Computed values

[PBEsol] YSi₂TaO₈ in I-4m2: lowest optical phonon at the zone centre (negative if imaginary) = 114.8 cm⁻¹, mean electronic relative permittivity = 4.181, long-wavelength refractive index (mean over directions) = 2.045, birefringence (extraordinary less ordinary index) = 0.083
[HSE06] MgB2C2 in Pnnm: calculated band gap = 2.25 eV
[LDA] wurtzite BP, +0.8% uniaxial strain along [11-20]: volume = 11.4 Å³/atom; vs experiment: unstrained BP (F-43m): volume = 11.77 Å³/atom (diffraction)
[r2SCAN+D3(BJ)] Ti₃Sn₂S₅Se₅ in P3m1: volume = 22.2 Å³/atom
[PBEsol] Cd₂Sb₂O₇ in C2/m: volume = 15.6 Å³/atom
[PBEsol] Z phase (TaCrN), +1% biaxial strain in the (100) plane: density of states within about 0.2 eV of the Fermi level = 0.340 states/eV per atom, energy relative to the unstrained cell = 3.799 meV/atom, mean in-plane stress, positive in tension = 5.547 GPa
[PBEsol] yuanjiangite (AuSn), +1% uniaxial strain along [1-100] (remark: doubtful: the k-mesh, or the interpolation on it, may be too coarse; without LO-TO splitting): highest zone-center phonon frequency = 164 cm-1
[r2SCAN] YNi₃ZnAl in P2/m: phonon-limited resistivity at 300 K = 13.7 μΩ cm